Simulation summary

| Compound | Symmetry | Case | Functional | Remark | Result | experiment |
|---|---|---|---|---|---|---|
| tetragonal MgY2GeO6 | P4/mmm | in the MgLa2GeO6 lattice | B3LYP | - | theoretical VBM–CBM gap 4.5 eV | - |
| ZrReB4 | P-6m2 | - | PBE | doubtful: it includes the strain energy of another functional's geometry | formation enthalpy -0.3 eV atom⁻¹ | - |
| rhombohedral CdGeP2 | R3m | +1.5% (0001) biaxial strain | LDA | - | average DOS within approximately ±0.2 eV of the Fermi level 0.255 states/eV per atom; energy relative to the unstrained structure 3.979 meV atom⁻¹; average in-plane normal stress (+ tensile, − compressive) 1.880 GPa | - |
| trigonal In2Ga3AlN6 | P3m1 | - | r2SCAN | - | theoretical minimum direct band gap 0.835 eV | - |
| m-HfO2 | - | +1% biaxial strain in (010), no Poisson relaxation | PBE | - | theoretical minimum direct band gap 4.195 eV | unstrained HfO2 (monoclinic, P21/c): smallest direct gap = 5.61 eV (powder, 300 K, diffuse reflectance) |
| Al3GaO6 | Cm | +4.5% biaxial strain in the (010) plane | PET-OMAD-S (machine-learned potential) | - | lowest Γ-point phonon frequency excluding acoustic modes (imaginary reported as negative) 147.7 cm-1 | - |
| HfRu2NiSi4 | Pm | - | PET-OMat-S (machine-learned potential) | - | lowest Γ-point phonon frequency excluding acoustic modes (imaginary reported as negative) 80.10 cm-1 | - |
| rhombohedral RhNi4 | R-3m | - | PET-OMat-S (machine-learned potential) | - | Hill-averaged shear modulus G_H 101.7 GPa; Young's modulus (Voigt–Reuss–Hill average) 262.6 GPa; elastic stiffness coefficient c11 367.9 GPa; elastic stiffness coefficient c12 146.9 GPa; elastic stiffness coefficient c13 117.2 GPa; elastic stiffness coefficient c33 384.4 GPa | - |
| trigonal Ga2NP | P3m1 | - | LDA | - | volume per atom 15 Å^3/atom | - |
| Nb3Ru6Co2Ni | Pmm2 | at 12 GPa | PET-OMat-S (machine-learned potential) | - | volume per atom 13 Å^3/atom | - |
| KN3 | P4/mmm | on the lattice of RbN3 | PBEsol | without LO-TO splitting | highest phonon wavenumber at q = 0 (without LO–TO splitting) 2186 cm-1 | unstrained KN3 (I4/mcm): highest zone-centre phonon = 2002 cm⁻¹ (infrared) |
| hexagonal NbSiC2 | P6_3mc | under an applied pressure of 10 GPa | optB88-vdW | - | volume per atom 12 Å^3/atom | - |
| orthorhombic ordered Sn0.5Ge0.25Si0.25 | Pmm2 | - | LDA | - | formation enthalpy 0.1 eV atom⁻¹ | - |
| rhombohedral PbSiP2 | R3m | - | PET-MAD-S 1.6 (machine-learned potential) | doubtful: it includes the strain energy of another functional's geometry | formation enthalpy 0.0 eV atom⁻¹ | - |
| orthorhombic CaCdF4 | Cmmm | - | r2SCAN | - | theoretical VBM–CBM gap 5.2 eV | - |
| CrMnB8 | P2/m | - | MS2 | doubtful: it includes the strain energy of another functional's geometry | formation enthalpy -0.2 eV atom⁻¹ | - |
| TiTa2Nb2Ru5 | P4/mmm | -1.5% biaxial strain in the (001) plane | r2SCAN | - | volume per atom 15 Å^3/atom | - |
| orthorhombic CaIrO3 | Cmcm | +1% (001) biaxial strain | LDA | - | net magnetic moment μ 0.0 μ_B/atom | unstrained CaIrO3 (Cmcm): saturation moment per atom = 0.008 μB (polycrystal, 5 K, SQUID magnetometry) |
| VMn2Sn | Ama2 | - | revPBE | doubtful | net magnetic moment μ 0.7 μ_B/atom | - |
| MnFe7 | Cmmm | +0.5% biaxial strain in the (010) plane | PBEsol | - | theoretical VBM–CBM gap 0.0 eV | - |
| monoclinic ZnSnO2 | P2_1/m | - | rev-vdW-DF2 | - | directional harmonic mean hole mass ⟨1/m_h*⟩⁻¹ 1.386 mₑ | - |
| orthorhombic TiSiO4 | Cmmm | -1.5% (001) biaxial strain | PET-MAD-S 1.6 (machine-learned potential) | without LO-TO splitting | highest phonon wavenumber at q = 0 (without LO–TO splitting) 898 cm-1 | - |
| α-CsCrCl3 | - | in the ferromagnetic phase | PBE | - | a 7.406 Å; unit cell dimension c 6.187 Å; ρ 3.291 g/cm3; mean distance to the closest neighbouring atom 2.748 Å | CsCrCl3 (hexagonal, CsNiCl3 type, P63/mmc): a = 7.249, c = 6.228 Å |
| TaNbO5 | C2/m | C2/m order with 0% unlike pairs | r2SCAN | - | a 8.663 Å; cell parameter along the b axis 6.802 Å; unit cell dimension c 8.380 Å; ρ 4.829 g/cm3; mean distance to the closest neighbouring atom 1.860 Å; conventional unit-cell parameter β 99.70 ° | - |